manganous chloride in Ccce, indium dopant on a manganese site, site fraction 1/8 | PW91 | net spin moment of the cell 4 μB | largest spin moment on one atom 4.404 μB
LaY(10-10) surface in R-3m, t_film = 5.3 Å | PET-OMat-S (machine-learned potential) | surface energy 0.83 J/m2
ordered Al0.5Ga0.5N in Pmc21 | DFT (r2SCAN) (remark: doubtful: it includes the strain energy of another functional's geometry) | energy of mixing from GaN and AlN in the P63mc structure 2.770 meV/atom
Fe3Sn in Fm-3m, neutral Sn vacancy, 32-atom cell | DFT (r2SCAN) | density of states within about 0.4 eV of the Fermi level 0.486 states/eV per atom | spin polarisation near the Fermi level -32.58 % | net spin moment of the cell 61.85 μB | largest spin moment on one atom 2.957 μB
PdNi3 in Pmmm, (110) surface, 4.1 Å film | DFT (PBEsol) | density of states within about 0.2 eV of the Fermi level 1.896 states/eV per atom | spin polarisation near the Fermi level -77.94 % | largest spin moment on one atom 0.803 μB
ordered Ge0.5Si0.5O2 in C2221 | PBE0@PBE | theoretical band gap 7.18 eV
ScZn2 in I41/amd | DFT (PBE) | formation energy -0.24 eV/atom
delafossite copper(I) gallium oxide(11-20) surface in R-3m, t_film = 8.9 Å | DFT (LDA) | electron affinity 4.38 eV
Br2KTl(11-20) surface in P-3m1, t_film = 9.0 Å | DFT (PBEsol) | surface energy 0.18 J/m2
γ-Si3N4 in Fd-3m, neutral N vacancy, 28-atom cell | PBE0 (remark: doubtful) | theoretical widest gap near the Fermi level 1.597 eV | net spin moment of the cell 0.250 μB | largest spin moment on one atom 0.044 μB [experiment: undoped Si3N4 (c (cubic), Fd-3m): band gap = 4.8 eV]
ordered K0.5Na1.5TeO3 in P-3 | DFT (r2SCAN) | volume 16.3 Å³/atom
IrO4Rh in Cmmm | SevenNet-0 (machine-learned potential) | formation energy -0.80 eV/atom
Mo2STe3 in P3m1, P substituting for S, 1 in 4 | TPSS | theoretical gap between filled and empty levels 0.000 eV
diamond cubic elemental silicon(110) surface, film thickness: 9.7 Å, termination: H | hybrid DFT (HSE06) | theoretical band gap 1.75 eV [experiment: bulk Si (diamond cubic, Fd-3m): band gap = 1.12 eV (300 K, absorptance spectroscopy with Tauc analysis)]
nickel monosilicide in Pmmn | PET-OMAD-S (machine-learned potential) | volume 11.3 Å³/atom [experiment: NiSi (Pnma): volume = 12.15 Å³/atom (diffraction)]
TiNb2MnP2 in Pmn21 | DFT (PBE) | density of states within about 0.4 eV of the Fermi level 0.554 states/eV per atom | spin polarisation near the Fermi level 1.69 % | largest spin moment on one atom 2.173 μB